Calculated properties

Crystal; Space group; Case; experimental value; Method; Remark; Result
β-HgS; F-43m; uniaxial [001] strain of +0.5%; HgS (F-43m): optical gap = 0.54 eV (film, absorption edge from transmission and reflection); HSE06; -; "theoretical smallest valence-to-conduction band gap at the same k-point 0.403 eV; E_strained − E_unstrained 0.416 meV/atom; tension-positive uniaxial stress 0.240 GPa"
Sn5Pb3O12; P1; -; -; LDA; doubtful; reciprocal of the direction-averaged inverse hole effective mass 1.508 m_0
PtCu2; Cmcm; -; -; PBEsol; -; lowest optical phonon frequency at Γ (imaginary shown as negative) 101.0 cm⁻¹
SnGeO4; I41md; -; -; PBEsol; -; ΔH_f -1.70 eV/atom
K2Ba2BiSb; P-4m2; superlattice with 1/1 periodicity; -; PBEsol; doubtful; "average high-frequency dielectric constant 6.549; orientationally averaged refractive index in the long-wavelength limit 2.559"
SrYAl3Ga; R3m; -; -; LDA; -; theoretical E_gap 0.00 eV
WMo2Pt; P4/mmm; -; -; PBEsol; -; "elastic stiffness c13 250.7 GPa; elastic stiffness c33 392.5 GPa; elastic stiffness c44 192.9 GPa; Hill-averaged Poisson ratio 0.311; polycrystalline longitudinal sound velocity 5.517 km/s; transverse elastic wave velocity in the polycrystal 2.891 km/s"
CaN2Cl2; C2/m; -; -; optB86b-vdW; -; volume per atom 25.2 Å3/atom
Rb4TeSe; P4/mmm; -; -; PBEsol+D3(BJ)-ATM; -; volume per atom 43.2 Å3/atom
AgGa2BiTe2; I-4m2; -; -; r²SCAN; -; "mass per unit volume 6.291 g/cm³; average distance from each atom to its closest neighbor 2.713 Å; length of lattice vector a 4.415 Å; lattice constant c 19.27 Å; mean distance d_avg of the 4 nearest atoms from the Bi site 2.720 Å"
AgCdInS3; Cm; -; -; HISS+SOC; -; m_e* 0.19 m_0
Rb2CaCl2I2; I4/mmm; biaxially strained by +2% in the (001) plane; -; LDA; without LO-TO splitting; ω_max(Γ) 273 cm⁻¹
Mo3GeSi2; P4/mmm; same cell size and shape as Ru3GeSi2; -; HSE06; -; theoretical E_gap 0.00 eV
MgZnY4O8; F-43m; -; -; HSE06; -; ΔH_f -3.11 eV/atom
Mn4FeGa; C2/m; -; -; HSEsol; doubtful; volume per atom 15.1 Å3/atom
TiCu2Al2; I4/mmm; -; -; HSE06; without LO-TO splitting; ω_max(Γ) 319 cm⁻¹
Sc6Sn2N; Fm-3m; -; -; HSE12; -; theoretical E_gap 0.00 eV
Sr2MgLi; P4mm; -; -; r²SCAN; doubtful; c-axis unscreened plasma energy 3.096 eV
ScNiF6; R-3; pressurized to 6 GPa; -; r²SCAN; -; "length of lattice vector a 4.784 Å; lattice constant c 13.54 Å; mass per unit volume 4.041 g/cm³; average distance from each atom to its closest neighbor 1.894 Å; shortest bond length from Sc to its first coordination sphere 2.004 Å; d_max from Sc to its first coordination shell 2.004 Å"
pyrochlore Lu2Ti2O7; Fd-3m; +1% biaxial strain in the (001) plane; -; r²SCAN; without LO-TO splitting; ω_max(Γ) 795 cm⁻¹
KHg2InSe4; I222; -; -; PET-MAD-S 1.6+D3(BJ) (machine-learned potential); -; lowest optical phonon frequency at Γ (imaginary shown as negative) 26.21 cm⁻¹
AuCd2AlS4; I-42m; -; -; r²SCAN; doubtful; reciprocal of the direction-averaged inverse hole effective mass 1.420 m_0
NbRh2Pd; P4/mmm; -; -; PBEsol; -; bulk elastic modulus 263 GPa
Mg3Hf2ZrPd6; Immm; -; -; PET-OMAD-S (machine-learned potential); -; ΔH_f -0.72 eV/atom